Task: estimate the r²SCAN+U result for NaFePt2O6 (P21/m).
Answer: largest atomic moment 3.93 μB, magnetisation 0.00 T and lead of parallel spins over the best other order -34 meV per magnetic atom

Task: estimate the r²SCAN result for CoSe (F-43m).
Answer: largest atomic moment 2.24 μB, magnetisation 0.00 T and lead of parallel spins over the best other order -198 meV per magnetic atom

Q: What does r²SCAN+U give for LiNiFeV2O8 (P1)?
A: The largest atomic moment is 4.00 μB, the magnetisation is 0.00 T and the lead of parallel spins over the best other order is -8 meV per magnetic atom.

Q: What does r²SCAN+U+rVV10 give for CdFeI4 (I-4)?
A: The largest atomic moment is 3.60 μB, the magnetisation is 0.00 T and the lead of parallel spins over the best other order is -1 meV per magnetic atom.

Q: What does r²SCAN+U give for RuVF8 (P2/c) (remark: the magnetic order is undecided)?
A: The largest atomic moment is 1.07 μB, the magnetisation is 0.00 T and the lead of parallel spins over the best other order is -25 meV per magnetic atom.

Q: What does PBE give for NaMnCrS4 (Imma)?
A: The largest atomic moment is 3.02 μB, the magnetisation is 0.50 T and the lead of parallel spins over the best other order is 26 meV per magnetic atom.

Q: What does r²SCAN give for CrVO4 (I4_1md)?
A: The largest atomic moment is 2.21 μB, the magnetisation is 0.60 T and the lead of parallel spins over the best other order is 14 meV per magnetic atom.
In the lab, CrVO4 (Cmcm) shows an ordered moment of 2.1 μB (for Cr, 4.2 K).

Task: estimate the r²SCAN result for Mn2SeS (R3m).
Answer: largest atomic moment 4.17 μB, magnetisation 0.00 T and lead of parallel spins over the best other order -167 meV per magnetic atom

Task: estimate the r²SCAN+U result for Cr2NbO6 (P4_2/mnm).
Answer: largest atomic moment 2.15 μB, magnetisation 0.62 T, size of the spin polarisation at Fermi level 100 % and lead of parallel spins over the best other order 35.5 meV per magnetic atom

Q: What does r²SCAN give for Fe3AsH (R-3m)?
A: The largest atomic moment is 2.61 μB, the magnetisation is 0.06 T, the size of the spin polarisation at Fermi level is 2 % and the lead of parallel spins over the best other order is -4 meV per magnetic atom.

Task: estimate the r²SCAN+U result for Mn2O3 (R3).
Answer: largest atomic moment 4.42 μB, magnetisation 1.28 T, size of the spin polarisation at Fermi level 100 % and lead of parallel spins over the best other order -6 meV per magnetic atom
Experiment gives Mn2O3 (Pbca) an ordered moment of 4.2 μB (for Mn, 2 K, neutron powder diffraction).

Task: estimate the r²SCAN+U+rVV10 result for WICl2 (C2).
Answer: largest atomic moment 1.90 μB, magnetisation 0.00 T and lead of parallel spins over the best other order -34 meV per magnetic atom